| formula | space group | system | functional | remark | result | lab value |
|---|---|---|---|---|---|---|
| Li2AgPSeS3 | Cm | - | DFT-PBEsol | - | K0 41 GPa | - |
| Rb2HgSiSe4 | I-42m | - | PET-OMat-S (machine-learned potential) | - | formation energy from the elements -0.8 eV atom⁻¹ | - |
| FeSbAs | Pmn21 | - | PET-OMat-S (machine-learned potential) | without LO-TO splitting | highest Γ-point phonon frequency 284 1/cm | - |
| SrAg4Zn | P-6m2 | - | DFT-HSE06 | - | calculated bandgap 0.0 eV | - |
| pyrite-type GeN2 | Pa-3 | +1.5% biaxial strain in the (001) plane | AM05 | - | minimum optical phonon frequency ω_min at the Γ point (imaginary modes negative) 208.6 1/cm; average ε∞ 7.689; mean long-wavelength refractive index 2.773 | - |
| Hf4SnC2Se | P-6m2 | - | MACE-MPA-0 (machine-learned potential) | - | Hill-averaged shear modulus GH 99.47 GPa; E_Hill 248.5 GPa; C11 294.1 GPa; C12 104.5 GPa; C13 102.6 GPa; C33 279.2 GPa | - |
| PtPdAgIn | Pmmm | - | HSEsol | - | calculated bandgap 0.0 eV | - |
| MgTiN2 | I41/amd | with the lattice vectors of MgTaN2 | DFT-PBEsol | - | mean density of states in a window of roughly ±0.2 eV centred on EF 0.025 states/eV per atom | - |
| ordered Zr0.75Ti0.25O2 | P-43m | (001) plane strained biaxially by -1.6% | DFT-r2SCAN | without LO-TO splitting | highest Γ-point phonon frequency 757 1/cm | - |
| CrNiSe2 | P-31m | with the lattice vectors of TiCrSe2 | DFT-PBEsol | without LO-TO splitting | highest Γ-point phonon frequency 201 1/cm | - |
| PtPdIn | C2/m | [010]–[001] shear strain: +5.4% | PET-OMAD-S (machine-learned potential) | - | minimum optical phonon frequency ω_min at the Γ point (imaginary modes negative) 69.30 1/cm | - |
| Y2BiSbTe6 | Pm | - | SevenNet-0 (machine-learned potential) | - | V/N 33 Å³/atom | - |
| ordered Cs1.5Rb0.5Te | P-4m2 | (001) plane strained biaxially by -1.5% | DFT-r2SCAN | - | unit-cell edge length a 6.179 angstrom; lattice parameter c 8.993 angstrom; crystal density 3.576 g/cc; mean distance to the closest neighbouring atom 3.810 angstrom; min. Rb–1NN distance 3.789 angstrom; distance from rubidium to the furthest atom in its first coordination sphere 3.789 angstrom | - |
| Be2CuGaTe4 | I-42m | - | DFT (LDA) | - | formation energy from the elements -0.3 eV atom⁻¹ | - |
| Ni3Sb | Pm-3m | - | PBEsol+DMFT | - | maximum PM-phase persistent d-shell moment 0.093 Bohr magnetons; largest instantaneous d-shell moment m_inst 0.982 Bohr magnetons; mass enhancement factor 1.485 | - |
| ε-indium(II) selenide | - | uniaxial strain ∥ [11-20]: +0.5% | DFT (LDA) | without LO-TO splitting | highest Γ-point phonon frequency 230 1/cm | unstrained InSe (P-6m2): highest zone-centre phonon 226 cm⁻¹ (Raman scattering) |